{"compound": "Na₂HgBr₂I₂", "space_group": "P1", "method": "HSE03+SOC", "remark": "without LO-TO splitting", "highest optical phonon frequency at Γ [cm⁻¹]": 173}
{"compound": "BiGaO2S", "space_group": "P4mm", "method": "MACE-MPA-0 (machine-learned potential)", "remark": "without LO-TO splitting", "highest optical phonon frequency at Γ [cm⁻¹]": 489}
{"compound": "chalcopyrite MgGeP₂", "system": "(100) in-plane biaxial strain of -1%", "method": "PBEsol", "remark": "without LO-TO splitting", "highest optical phonon frequency at Γ [cm⁻¹]": 385}
{"compound": "MgCdZnO₃", "space_group": "R3m", "method": "SevenNet-l3i5+D3(BJ) (machine-learned potential)", "remark": "without LO-TO splitting", "highest optical phonon frequency at Γ [cm⁻¹]": 572}
{"compound": "hexagonal InGaO₃", "system": "[0001]–[112̄0] shear strain: +0.75%", "method": "r2SCAN+D4", "remark": "without LO-TO splitting", "highest optical phonon frequency at Γ [cm⁻¹]": 681}
{"compound": "VZnGa₂", "space_group": "P4/mmm", "method": "HSE06", "remark": "without LO-TO splitting", "highest optical phonon frequency at Γ [cm⁻¹]": 247}
{"compound": "AgCu₂SbTe₄", "space_group": "I4̄2m", "method": "MACE-MPA-0 (machine-learned potential)", "remark": "without LO-TO splitting", "highest optical phonon frequency at Γ [cm⁻¹]": 156}
{"compound": "NbSn₃S₈", "space_group": "P3̄m1", "system": "2 GPa", "method": "HSE06+D3(BJ)", "remark": "without LO-TO splitting", "highest optical phonon frequency at Γ [cm⁻¹]": 365}
{"compound": "GeSnSeTe", "space_group": "R3̄m", "method": "PBEsol", "remark": "without LO-TO splitting", "highest optical phonon frequency at Γ [cm⁻¹]": 163}
{"compound": "LaNi₃Cu₂", "space_group": "P6/mmm", "system": "+2.4% (0001) biaxial strain, out-of-plane dimension fixed", "method": "r2SCAN", "remark": "without LO-TO splitting", "highest optical phonon frequency at Γ [cm⁻¹]": 273}
{"compound": "RuS₂", "space_group": "P4₂/mnm", "method": "GAM", "remark": "without LO-TO splitting", "highest optical phonon frequency at Γ [cm⁻¹]": 416}
{"compound": "MgHg₂Cl₆", "space_group": "C2/m", "method": "rVV10", "remark": "without LO-TO splitting", "highest optical phonon frequency at Γ [cm⁻¹]": 272}
{"compound": "Ga5AlP4As2", "space_group": "P3m1", "system": "+1% uniaxial strain along [11-20]", "method": "HSE06", "remark": "without LO-TO splitting", "highest optical phonon frequency at Γ [cm⁻¹]": 478}
{"compound": "hcp Co", "space_group": "P63/mmc", "system": "+3% shear strain between [1-100] and [0001]", "method": "r2SCAN", "remark": "without LO-TO splitting", "highest optical phonon frequency at Γ [cm⁻¹]": 127}
{"compound": "ZrTiSe4", "space_group": "P2/m", "system": "+3% biaxial strain in the (100) plane", "method": "rVV10", "remark": "without LO-TO splitting", "highest optical phonon frequency at Γ [cm⁻¹]": 248}
{"compound": "PrRhSi", "space_group": "P4/nmm", "method": "PET-OMat-S (machine-learned potential)", "remark": "without LO-TO splitting", "highest optical phonon frequency at Γ [cm⁻¹]": 321}
{"compound": "MgAl₂SnO₆", "space_group": "R3", "method": "rigid-ion Morse (force field)", "remark": "without LO-TO splitting", "highest optical phonon frequency at Γ [cm⁻¹]": 833}
{"compound": "Sr₂AuAl", "space_group": "R3m", "method": "PET-OMat-S (machine-learned potential)", "remark": "without LO-TO splitting", "highest optical phonon frequency at Γ [cm⁻¹]": 244}
{"compound": "Ir₂Si", "space_group": "Fm3̄m", "method": "PBEsol", "remark": "without LO-TO splitting", "highest optical phonon frequency at Γ [cm⁻¹]": 390}
{"compound": "SnO2", "space_group": "Pbca", "system": "+1.5% biaxial strain in the (001) plane, other dimensions held", "method": "HSE06", "remark": "without LO-TO splitting", "highest optical phonon frequency at Γ [cm⁻¹]": 716, "experiment": "unstrained SnO2 (rutile, P42/mnm): highest zone-centre phonon 779.2 cm⁻¹ (powder, Raman)"}
{"compound": "Pt4Ni6LiAu", "space_group": "I4/mmm", "system": "on the lattice of Pt4Pd6LiAu", "method": "MACE-MPA-0 (machine-learned potential)", "remark": "without LO-TO splitting", "highest optical phonon frequency at Γ [cm⁻¹]": 286}
{"compound": "YCuTe₂", "space_group": "P3̄m1", "method": "HSE06", "remark": "without LO-TO splitting", "highest optical phonon frequency at Γ [cm⁻¹]": 193}
{"compound": "NbPtAg₄", "space_group": "F4̄3m", "method": "PBEsol", "remark": "without LO-TO splitting", "highest optical phonon frequency at Γ [cm⁻¹]": 340}
{"compound": "RbCdLaF₆", "space_group": "P312", "method": "SevenNet-0 (machine-learned potential)", "remark": "without LO-TO splitting", "highest optical phonon frequency at Γ [cm⁻¹]": 387}